Calculated properties

Hg3Pt2Y3 in P-62m | DFT-PBEsol | formation energy from the elements: -0.88 eV per atom
NbPt4S6Se4 in P3m1, +1.6% uniaxial strain along [11-20] | GFN1-xTB (tight binding) | DOS within ~0.4 eV of E_F: 0.460 states/eV per atom
AlFe2V in P4/mmm | DFT-HSE06 | V/N: 11.3 Å^3/atom
Cd4SSe2Te in P1, P1 order with 80% unlike pairs | PET-OMat-S (machine-learned potential) | incompressibility: 43 GPa
Zn3HgS2Se2 in R3m | Stillinger-Weber (force field) | V/N: 22.7 Å^3/atom
B2C2La3N2 in C2/m, +0.5% biaxial strain in the (100) plane | DFT-r2SCAN | maximum distance from La to its first-shell neighbors: 2.889 Å | ε_⊥ (normal to the (100) plane): -0.252 %
ordered Ta3W0.5Mo0.5 in I4/mmm, +0.5% biaxial strain in the (110) plane | DFT-r2SCAN | lattice parameter a: 4.604 Å | lattice constant c: 13.22 Å | D_calc: 16.19 g/cm^3 | average distance from each atom to its closest neighbor: 2.812 Å | shortest center-to-vertex distance in the Mo coordination polyhedron: 2.795 Å | maximum distance from Mo to its first-shell neighbors: 2.795 Å
LiO8 in Cm | DFT-r2SCAN | DOS within ~0.2 eV of E_F: 0.273 states/eV per atom
In2S3Te2 in C2/m | rev-vdW-DF2 | formation energy from the elements: -0.31 eV per atom
N3Ta2W in P3, -4.5% biaxial strain in the (0001) plane | DFT-r2SCAN | lattice parameter a: 4.954 Å | lattice constant c: 5.997 Å | D_calc: 15.31 g/cm^3 | average distance from each atom to its closest neighbor: 2.019 Å | shortest center-to-vertex distance in the N coordination polyhedron: 1.947 Å | maximum distance from N to its first-shell neighbors: 2.152 Å
Al6CoCu3Ni2 in Pm, +1.5% biaxial strain in the (001) plane | DFT-r2SCAN | total magnetic moment per atom: 0.06 Bohr magnetons per atom
GeSi8C in R3m, on the lattice of SnSi8C | DFT-r2SCAN | average distance from each atom to its closest neighbor: 2.256 Å | average of the 4 shortest interatomic distances from the Ge site: 2.389 Å
N2TiV in R-3m, -1.2% uniaxial strain along [11-20] | DFT-PBEsol | V/N: 8.8 Å^3/atom
CrFe4V in F-43m | DFT-r2SCAN (remark: doubtful) | formation energy from the elements: 0.13 eV per atom
BIn2NSc6 in P4/mmm | DFT-r2SCAN | Hill-averaged shear modulus G_H: 79.96 GPa | VRH Young's modulus: 187.8 GPa | elastic tensor component C11: 202.1 GPa | elastic tensor component C12: 42.57 GPa | elastic tensor component C13: 40.76 GPa | elastic tensor component C33: 211.6 GPa
As2B4NP in P-4m2 | DFT-HSE06 | calculated E_g (direct): 1.221 eV | median of the optical transition energies: 7.530 eV
Mn2AlZn in P4/mmm | DFT-HSE06 (remark: doubtful) | V/N: 15.5 Å^3/atom
C18H12N2O2 in P-1 | DFT (LDA) | hole conductivity effective mass (directional harmonic mean): 2.964 m₀
AgNi3SbSn2 in Cm, +1.5% biaxial strain in the (100) plane | optB86b-vdW | DOS within ~0.2 eV of E_F: 0.470 states/eV per atom
CaHfO6Pb2 in F-43m | DFT-r2SCAN | V/N: 14.3 Å^3/atom
Co2GaZr Heusler alloy, +2% biaxial strain in the (001) plane, other dimensions held | PBEsol+SOC | total magnetic moment per atom: 0.25 Bohr magnetons per atom
dicalcium aluminate in Ima2 | SCAN | calculated E_g (direct): 4.236 eV
HfNiRuSi2 in Cccm | DFT-r2SCAN | V/N: 14.3 Å^3/atom
anti-ReO3 cuprous nitride, +1.6% biaxial strain in the (110) plane | DFT-HSE06 | calculated E_g (direct): 1.581 eV; vs expt.: Cu3N (cubic anti-ReO3, Pm-3m): smallest direct gap = 1.68 eV (film, 300 K, FTIR transmission and reflection)
InBi4Se7 in P-3m1, -1% biaxial strain in the (0001) plane | r2SCAN+D3(BJ) | total energy per atom referenced to zero strain: 0.897 meV/atom | average in-plane stress (σ_xx + σ_yy)/2 (tensile > 0): -0.596 GPa
FNiO2 in C2221 | DFT-r2SCAN | DOS within ~0.2 eV of E_F: 0.512 states/eV per atom | Hill-averaged shear modulus G_H: 51.95 GPa | VRH Young's modulus: 135.7 GPa | ν (Hill average): 0.306 | polycrystalline longitudinal elastic wave velocity v_l: 6.176 km/s | transverse elastic wave velocity in the polycrystal: 3.263 km/s
W3VCrN5 in R3m | PET-OMat-S (machine-learned potential) (remark: not the ground state) | V/N: 9.7 Å^3/atom
AuGaS2 in P42/m, on the lattice of AuAlS2 | DFT-HSE06 | elastic tensor component C33: 57.72 GPa | elastic tensor component C44: 4.79 GPa | ν (Hill average): 0.262 | polycrystalline longitudinal elastic wave velocity v_l: 1.936 km/s | transverse elastic wave velocity in the polycrystal: 1.099 km/s | Θ_D (elastic): 117.7 K
CdGeRb2 in Cmcm | PBE0 | calculated E_g (direct): 1.366 eV
La8SSb2SeTe4 in C2/m | DFT-PBEsol | incompressibility: 64 GPa
NbIrCo2 in Amm2 | PBEsol+DMFT | calculated VBM–CBM gap: 0.00 eV
CuKS3U in Cmcm | PBEsol+SOC | total magnetic moment per atom: 0.28 Bohr magnetons per atom